HSE06 hybrid DFT gives a neutral sulfur-on-selenium antisite defect (site 5 of 5) in a sheet of TiSn4S5Se5 (30-atom host supercell) a theoretical maximum bandgap in the neighbourhood of the Fermi energy of 1.160 eV and a theoretical E_LUMO − E_HOMO of 1.160 eV. r2SCAN+rVV10 gives Pb substituting for V in Zn3V2O8 (Cmce) (1 in 4) a theoretical maximum bandgap in the neighbourhood of the Fermi energy of 1.796 eV and a theoretical E_LUMO − E_HOMO of 0.000 eV. In the lab, undoped Zn3V2O8 (Cmce) shows a band gap of 2.96 eV (powder, UV-vis absorption edge with integrating sphere). HSE06 hybrid DFT gives Zr substituting for Cu in Cu2ZnSnS4 (I-42m) (1 in 10) a theoretical maximum bandgap in the neighbourhood of the Fermi energy of 0.714 eV and a theoretical E_LUMO − E_HOMO of 0.000 eV. HSE06 hybrid DFT predicts that oxygen-site arsenic in delafossite ScCuO2 (R-3m, no. 166) (12.5% As-doped) (remark: doubtful: the run may have ended in a false, metastable or unconverged electronic or spin state) has a theoretical maximum bandgap in the neighbourhood of the Fermi energy of 1.593 eV and a theoretical E_LUMO − E_HOMO of 0.000 eV. In experiments on undoped ScCuO2 (3-layer polytype, R-3m), the optical gap is 3.88 eV (powder, UV-vis absorption spectra). HSE06 hybrid DFT predicts that Re substituting for Ge in Ag2GeS3 (Cmc21) (16.7% Re) has a theoretical maximum bandgap in the neighbourhood of the Fermi energy of 0.981 eV, a theoretical E_LUMO − E_HOMO of 0.981 eV, a total spin magnetic moment of the cell of 1 μB and a largest local spin magnetic moment μ_spin of 0.535 μB. In the lab, undoped Ag2GeS3 (Cmc21) shows a band gap of 1.98 eV (optical absorption edge). r2SCAN+rVV10 gives scandium-site magnesium (site 3 of 3) in Sc3InAl3N7 (Cm, no. 8) (1 in every 9 substituted) a theoretical maximum bandgap in the neighbourhood of the Fermi energy of 2.091 eV and a theoretical E_LUMO − E_HOMO of 0.000 eV. PBEsol+SOC gives zircon GdVO4 a theoretical maximum bandgap in the neighbourhood of the Fermi energy of 2.900 eV and a theoretical E_LUMO − E_HOMO of 2.900 eV. TPSS gives a neutral scandium self-interstitial in ScGaAlN3 (Cmc21, no. 36) (24-atom host supercell) a theoretical maximum bandgap in the neighbourhood of the Fermi energy of 0.879 eV and a theoretical E_LUMO − E_HOMO of 0.080 eV.